First-principles data

When Ti3SiC2 (P63/mmc) is measured, the shear modulus is 139 GPa, the Young's modulus is 339 GPa (polycrystal) and the Poisson's ratio is 0.2.
Task: estimate the vdW-DF2 result for Ti<sub>3</sub>SiC<sub>2</sub> [P6<sub>3</sub>/mmc].
Answer: isotropic shear modulus 118 GPa, isotropic Young's modulus 285 GPa, isotropic Poisson's ratio 0.201, elastic constant C11 315 GPa, elastic constant C12 78.0 GPa and elastic constant C13 84.3 GPa

In experiments on PdAl (phase not stated), the formation enthalpy is -180 kJ/mol.
Task: estimate the MACE-MPA-0 (a learned potential that was trained on PBE), at its own relaxed structure and not DFT's result for B2 PdAl [Pm-3m].
Answer: formation energy -0.88 eV per atom

In the lab, YAsO4 (I41/amd) shows a = 7.039, c = 6.272 Å (chernovite, single crystal).
Task: estimate the B3LYP result for zircon-type YAsO<sub>4</sub>.
Answer: lattice constant a 7.121 Å and lattice constant c 6.345 Å

Task: estimate the PBE+D3 result for Mo<sub>2</sub>BC [Cmcm].
Answer: bulk modulus 336 GPa

Experiment gives SbI3 (R-3) a band gap of 2.3 eV.
Q: What does DD-RSH-CAM with spin-orbit coupling give for rhombohedral SbI3 [R-3] (on the r2SCAN+rVV10 structure)?
A: The theoretical band gap is 2.51 eV.

In experiments on AlTi2N (P63/mmc), the shear modulus is 120 GPa (211 MAX phase), the Young's modulus is 277 GPa (ultrasonic pulse echo) and the Poisson's ratio is 0.18 (MAX phase, hexagonal).
Q: What does revPBE+D3 give for AlTi<sub>2</sub>N MAX phase?
A: The isotropic shear modulus is 136 GPa, the isotropic Young's modulus is 325 GPa, the isotropic Poisson's ratio is 0.190, the elastic constant C11 is 348 GPa, the elastic constant C12 is 75.9 GPa and the elastic constant C13 is 99.8 GPa.

When AlCl3 (C2/m) is measured, a = 5.914, b = 10.234, c = 6.148 Å (diffraction structure refinement, on the paper's own axes).
Q: What does MS2 give for AlCl₃ (aluminum chloride) [C2/m]?
A: The lattice constant a is 5.958 Å, the lattice constant b is 10.318 Å, the lattice constant c is 6.569 Å and the cell angle β is 106.90 degrees.

Measurements on Mg2Si (Fm-3m) find a smallest direct gap of 2.17 eV (roughly, at 77 K, by reflectivity).
Q: What does G₀W₀@HSE06 give for Mg<sub>2</sub>Si [Fm-3m] (on the r2SCAN structure)?
A: The theoretical least direct gap is 2.69 eV.

Experiment gives Sb2S3 (Pnma) a refractive index of 4.49 (stibnite, at 589.3 nm, lower of two directional values) and a size of the birefringence of 0.61 (stibnite, single crystal, at 610 nm, difference of two measured principal indices).
Q: What does revPBE give for stibnite Sb<sub>2</sub>S<sub>3</sub> (remark: it relaxed far from the starting structure; of the electrons alone, at long wavelengths)?
A: The refractive index is 2.65 and the birefringence is 1.33.

When TiFeO3 (R-3) is measured, a = 5.09, c = 14.07 Å (ilmenite).
Q: What does r2SCAN+D3 give for ilmenite (TiFeO<sub>3</sub>)?
A: The lattice constant a is 5.072 Å and the lattice constant c is 13.704 Å.

Measurements on Pb4V2O4(Se2O5)(SeO3)4 (Fdd2) find a volume of 15.07 Å³/atom (296 K, diffraction).
Q: What does r2SCAN+D3 give for Pb4V2O4(Se2O5)(SeO3)4 [Fdd2]?
A: The volume is 14.9 Å³ per atom.

Measurements on CrOCl (Pmmn) find a bulk modulus of 29 GPa (orthorhombic FeOCl-type layered ambient phase, single crystal, single-crystal x-ray diffraction in diamond anvil cell).
Q: What does MS2, Reuss's bound, as under hydrostatic pressure give for CrOCl [Pmmn]?
A: The bulk modulus is 8 GPa.

In experiments on LiOH (P4/nmm), the volume is 9.08 Å³/atom (diffraction).
Q: What does BLYP give for LiOH [P4/nmm]?
A: The volume is 10.7 Å³ per atom.

In experiments on CoCO3 (R-3c), the volume is 9.37 Å³/atom (diffraction).
Q: What does rev-vdW-DF2 give for spherocobaltite (CoCO<sub>3</sub>)?
A: The volume is 9.3 Å³ per atom.

Experimentally, SnS2 (P-3m1) has a band gap of 2.2 eV (n-type).
Task: estimate the hybrid DFT (HSE06) result for 2H-SnS<sub>2</sub> [P-3m1].
Answer: theoretical band gap 2.50 eV

Task: estimate the r2SCAN0 result for scheelite-type BaWO4 [I41/a] (on the r2SCAN structure).
Answer: theoretical band gap 7.42 eV

When Ga3SmK3B12S12I (P6322) is measured, a = 12.921, c = 9.318 Å (293 K, diffraction).
Task: estimate the SCAN result for Ga<sub>3</sub>SmK<sub>3</sub>B<sub>12</sub>S<sub>12</sub>I [P6<sub>3</sub>22].
Answer: lattice constant a 12.909 Å and lattice constant c 9.285 Å

In experiments on Cr2Ca3Si3O12 (Ia-3d), a = 11.95 Å (uvarovite (garnet, S1_4)).
Task: estimate the r2SCAN+rVV10 result for uvarovite (Cr<sub>2</sub>Ca<sub>3</sub>Si<sub>3</sub>O<sub>12</sub>).
Answer: lattice constant a 11.969 Å

Experiment gives Zn3P2 (P42/nmc) a formation enthalpy of -159 kJ/mol (298 K, relative to white phosphorus).
Task: estimate the RPBE result for α-Zn3P2 [P42/nmc].
Answer: formation energy -0.21 eV per atom

In the lab, Cr2Nb (Fd-3m) shows a volume of 14.13 Å³/atom (diffraction).
Q: What does BEEF-vdW give for C15 Cr<sub>2</sub>Nb [Fd-3m]?
A: The volume is 14.0 Å³ per atom.

Experimentally, RbC8 (Fddd) has a Debye temperature of 361.9 K (calorimetric, low-temperature calorimetry).
Q: What does BEEF-vdW give for RbC<sub>8</sub> [Fddd]?
A: The longitudinal speed of sound is 8.54 km/s, the transverse speed of sound is 5.22 km/s and the Debye temperature is 279 K.

In experiments on USi3 (Pm-3m), the formation enthalpy is -31.2 kcal/mol (298 K).
Q: What does PBE+D3 give for USi<sub>3</sub> [Pm-3m]?
A: The formation energy is -0.46 eV per atom.

In experiments on OsSb2 (Pnnm), the formation enthalpy is -22.2 kJ/mol (powder, high-temperature direct synthesis calorimetry).
Q: What does HSEsol give for OsSb2 [Pnnm]?
A: The formation energy is -0.18 eV per atom.

As measured, Be12Ti (I4/mmm) has a shear modulus of 127 GPa (ceramic, ultrasonic velocity), a Young's modulus of 282 GPa (D2b) and a Poisson's ratio of 0.099 (D2b).
Task: estimate the B3LYP result for Be<sub>12</sub>Ti [I4/mmm].
Answer: isotropic shear modulus 141 GPa, isotropic Young's modulus 311 GPa, isotropic Poisson's ratio 0.101, elastic constant C11 362 GPa, elastic constant C12 3.9 GPa and elastic constant C13 27.8 GPa